First-principles data

We ran DFT-PBEsol on tetragonal aluminum gallium nitride Al2GaN3 [I4/mmm, no. 139] and found that its compression modulus is 254 GPa.
We ran DFT (LDA) on NaCl-type potassium hydride and found that its compression modulus is 18 GPa. When KH (Fm-3m) is measured, the bulk modulus is 15.6 GPa (powder, high-pressure X-ray diffraction).
We ran DFT-PBEsol on trigonal BaAlGeH [P3m1, no. 156] and found that its compression modulus is 51 GPa.
We ran PET-OMAD-S (machine-learned potential) on tetragonal cadmium thallium telluride CdTl2Te4 [I-4, no. 82] and found that its compression modulus is 25 GPa.
We ran DFT-PBEsol on indium monoarsenide (P = 3 GPa) and found that its compression modulus is 70 GPa. Measurements on InAs (F-43m) at ambient pressure find a bulk modulus of 59.1 GPa (300 K).
We ran DFT-PBEsol on trigonal WMoCSi [P3m1, no. 156] and found that its compression modulus is 287 GPa.
We ran DFT-PBEsol on Y2ScInN4 [R-3m] and found that its compression modulus is 181 GPa.
When PtS [P42/mmc] (-1% biaxial strain in the (001) plane) is calculated with DFT-PBEsol, the compression modulus is 155 GPa.